DFT results

Measurements on unstrained WS2 (R3m) find a volume of 17.74 Å³/atom (diffraction). We ran rev-vdW-DF2 on 3R-WS2 in R3m (+1.2% uniaxial strain along [1-100]) and found that its average volume per atom is 18.1 Å^3/atom.